Calculated properties

We ran r2SCAN on tetragonal dichromium boride (-1% biaxial strain in the (001) plane) and found that its strain perpendicular to the (001) plane is 0.776 %. When BaSnS3 (Cmcm) is calculated with PBEsol, the formation energy from the elements is -1.13 eV/atom. We ran PBEsol on SrCuSeF (P4/nmm, tetragonal) and found that its stiffness matrix element C33 is 85.17 GPa, its stiffness matrix element C44 is 30.37 GPa, its νH is 0.306, its aggregate compressional wave velocity VP is 4.291 km/s, its polycrystalline transverse sound velocity is 2.267 km/s and its θD^el is 289.8 K. When Mg9Te2SeC9 (P-62m, hexagonal) is calculated with HSE06, the calculated lowest direct band-gap energy E_dir is 0.631 eV. We ran r2SCAN+D3(BJ) on HfSnTe4 (P-3m1) and found that its V/N is 31.9 Å³ per atom. We ran LDA on Sr2PtGe (R3m, rhombohedral) and found that its B0 is 34 GPa. When Mg4P2BrCl (I-4, tetragonal) is calculated with vdW-DF2, the calculated band gap is 1.76 eV. We ran v2-sregTM on MgHgPt3Si (R3m, rhombohedral) and found that its near-Fermi-level density of states (DOS, window half-width ≈ 0.2 eV) is 0.192 states/eV per atom. In the lab, LiIO3 (P63) shows a volume of 13.44 Å³/atom (diffraction). When hexagonal lithium iodate is calculated with PBEsol, the V/N is 12.8 Å³ per atom. Experimentally, HgS (F-43m) has a volume of 25.05 Å³/atom (diffraction). When metacinnabar (mercury sulfide) is calculated with HSE06, the V/N is 26.0 Å³ per atom. When FePt2Rh (I-4m2, tetragonal) is calculated with LDA, the V/N is 13.5 Å³ per atom. We ran PBEsol on SrMgO4 (C2, monoclinic) (+0.5% biaxial strain in the (100) plane) and found that its V/N is 12.2 Å³ per atom. We ran MACE-MPA-0 (machine-learned potential) on ZrAu2Al (P6_3/mmc, hexagonal) (-1.6% biaxial strain in the (0001) plane) and found that its strain energy is 8.265 meV atom⁻¹ and its average in-plane stress (σxx + σyy)/2 (tensile > 0) is -4.475 GPa. When CuMn2GeO6 (R3, rhombohedral) is calculated with PET-OMat-S (machine-learned potential), the lowest zone-centre optic mode frequency (negative when imaginary) is 91.20 cm^-1. When B2AsBi (R3m, rhombohedral) is calculated with PBEsol, the B0 is 103 GPa. As measured, CuInSe2 (I-42d) has a highest zone-centre phonon of 212 cm⁻¹ (unpolarised far-infrared reflectivity). When copper indium diselenide (CuInSe2) (R-3m, rhombohedral) is calculated with SevenNet-l3i5 (machine-learned potential) (remark: without LO-TO splitting), the highest phonon wavenumber at q = 0 (without LO–TO splitting) is 150 cm^-1. When TaRuFeIn (F-43m, cubic) is calculated with HISS, the calculated lowest direct band-gap energy E_dir is 1.831 eV, the G_VRH is 147.5 GPa, the modulus of elasticity (Hill average) is 366.9 GPa, the stiffness matrix element C11 is 401.9 GPa, the stiffness matrix element C12 is 157.4 GPa and the stiffness matrix element C44 is 167.2 GPa. When In2CoAu3Sn3 (P3m1, trigonal) is calculated with r2SCAN+rVV10 (remark: not the ground state), the net magnetic moment μ is 0.24 μB/atom. When NbIr (P4/mmm, tetragonal) (+2% uniaxial strain along [001]) is calculated with LDA, the near-Fermi-level density of states (DOS, window half-width ≈ 0.2 eV) is 0.888 states/eV per atom, the mean magnitude of the group velocity on the Fermi surface is 6.003 10⁵ m/s and the uniaxial stress (+ tensile, − compressive) is 5.886 GPa. When lithium hexafluoroplumbate (Li2PbF6) (R3, rhombohedral) is calculated with LDA (remark: doubtful), the hole effective mass (harmonic mean over directions) is 5.081 m_0. We ran r2SCAN+D3(BJ) on C22H12O4 (P-1, triclinic) and found that its density ρ is 1.527 g cm⁻³, its mean NN distance is 1.190 angstrom, its length of lattice vector a is 5.932 angstrom, its b-axis lattice constant is 7.510 angstrom, its lattice parameter c is 16.78 angstrom and its mean bond length between the O site and its 2 nearest neighbours is 1.375 angstrom. We ran PBEsol on La5AgS8 (I-4, tetragonal) (+1.6% biaxial strain in the (100) plane) and found that its electron effective mass is 0.72 m_0. We ran MACE-MPA-0 (machine-learned potential) on Hf5Ga2C3 (R-3m, rhombohedral) (+0.8% biaxial strain in the (10-10) plane) and found that its V/N is 15.8 Å³ per atom. When Ni2Pd4Cu3In3 (P3m1, trigonal) is calculated with SevenNet-l3i5 (machine-learned potential) (remark: without LO-TO splitting), the highest phonon wavenumber at q = 0 (without LO–TO splitting) is 207 cm^-1.